DFT results

## zinc-blende HgSe, at 0.5 GPa
Stillinger-Weber (force field) results
remark: without LO-TO splitting
maximum zone-center phonon frequency (no LO-TO splitting): 218 cm⁻¹
observed: HgSe (F-43m) at ambient pressure: highest zone-centre phonon 133 cm⁻¹ (90 K, Raman scattering)

## C, atomically thin sheet
GFN1-xTB (tight binding) results
remark: without LO-TO splitting
maximum zone-center phonon frequency (no LO-TO splitting): 1507 cm⁻¹

## MnFe2PdNi8 (No. 99)
PET-OMat-S (machine-learned potential) results
remark: without LO-TO splitting
maximum zone-center phonon frequency (no LO-TO splitting): 277 cm⁻¹

## NaIn2 (No. 139)
PW91 results
remark: without LO-TO splitting
maximum zone-center phonon frequency (no LO-TO splitting): 113 cm⁻¹